Simulation summary

L10 CoPt [P4/mmm]; SOGGA; density of states within about 0.2 eV of the Fermi energy 1.082 states/eV per atom; average vF 3.894 10⁵ m/s; spin polarization P close to the Fermi level -60.87 %; largest local magnetic moment (spin contribution) 1.799 μB; vs experimental value: ordered moment = 1.7 μB (for Co, on a powder)
monoclinic hafnium tin selenide (HfSn₂Se₆) [C2/m, monoclinic]; rev-vdW-DF2 (remark: doubtful); density of states within about 0.2 eV of the Fermi energy 0.158 states/eV per atom
tetragonal lanthanum hafnium rhodium germanide (La₂HfRh₄Ge₃) [P4̄m2, tetragonal], (100)-plane biaxial strain: +1%; r2SCAN-L; density of states within about 0.2 eV of the Fermi energy 0.528 states/eV per atom
monoclinic Ti₂Mo intermetallic [C2/m, monoclinic]; BLYP; density of states within about 0.2 eV of the Fermi energy 1.185 states/eV per atom
rhombohedral lead zinc selenide (PbZnSe₂) [R3̄m, rhombohedral], pressure: 1.5 GPa; LDA; density of states within about 0.2 eV of the Fermi energy 0.083 states/eV per atom
rhombohedral AsP₃ [R3m, rhombohedral], (0001)-plane biaxial strain: -1.5%; rev-vdW-DF2 (remark: doubtful: it relaxed to a cell whose proportions differ from the given one's by over 8%); density of states within about 0.2 eV of the Fermi energy 0.202 states/eV per atom; average vF 6.115 10⁵ m/s; strain energy 3.205 meV atom⁻¹; average in-plane stress (tensile positive) -1.250 GPa
rhombohedral gold indium selenide (AuInSe₂) [R3̄m, rhombohedral]; LDA; density of states within about 0.2 eV of the Fermi energy 0.496 states/eV per atom; average vF 6.177 10⁵ m/s
Co4Al3Si [P4/mmm], at 10 GPa; PBEsol; density of states within about 0.2 eV of the Fermi energy 0.527 states/eV per atom; spin polarization P close to the Fermi level 15.77 %; largest local magnetic moment (spin contribution) 0.400 μB; MCA energy (positive for easy-axis anisotropy) 0.000 meV atom⁻¹; E_MCA/V (easy axis positive) 0.002 MJ/m³; orbital moment m_orb of the most strongly magnetic element 0.006 μB
cubic DyPtPb intermetallic [F4̄3m, cubic], at the lattice parameters of DyAuPb; HSE06; density of states within about 0.2 eV of the Fermi energy 1.979 states/eV per atom; spin polarization P close to the Fermi level -72.48 %; largest local magnetic moment (spin contribution) 5.119 μB
C11b Cr₂Al [I4/mmm, tetragonal], uniaxial [100] strain of +2%; HSE06; density of states within about 0.2 eV of the Fermi energy 0.487 states/eV per atom; average vF 4.700 10⁵ m/s
rhombohedral lithium calcium silver arsenide (Li₂CaAg₂As₂) [R3̄m, rhombohedral], uniaxial [0001] strain of +0.75%; mBEEF; density of states within about 0.2 eV of the Fermi energy 0.092 states/eV per atom; strain energy 0.348 meV atom⁻¹; uniaxial stress (+ tensile, − compressive) 0.669 GPa
A15 V₃Au, ε = +2% along [110], all other strain components zero; BLYP; density of states within about 0.2 eV of the Fermi energy 1.806 states/eV per atom
Ti3Nb3Ge4 [Amm2], +2% biaxial strain in the (001) plane, other dimensions held; BEEF-vdW; density of states within about 0.2 eV of the Fermi energy 0.438 states/eV per atom; strain energy 13.13 meV atom⁻¹; average in-plane stress (tensile positive) 6.259 GPa
Cu2ZnPbS2Se2 [Fmm2]; r2SCAN; density of states within about 0.2 eV of the Fermi energy 0.285 states/eV per atom; Voigt–Reuss–Hill shear modulus 22.68 GPa; Young's modulus (Voigt–Reuss–Hill average) 60.86 GPa; νH 0.342; speed of sound (longitudinal, polycrystalline) 4.032 km s⁻¹; polycrystalline shear wave velocity 1.977 km s⁻¹
tetragonal YPd₅Al₄ intermetallic [P4/mmm, tetragonal], uniaxial [100] strain of -0.75%; HSE06 (remark: doubtful); density of states within about 0.2 eV of the Fermi energy 0.313 states/eV per atom
cubic ZrMo₂ intermetallic [Fd3̄m, cubic], at the lattice parameters of ZrCo₂; WC; density of states within about 0.2 eV of the Fermi energy 0.639 states/eV per atom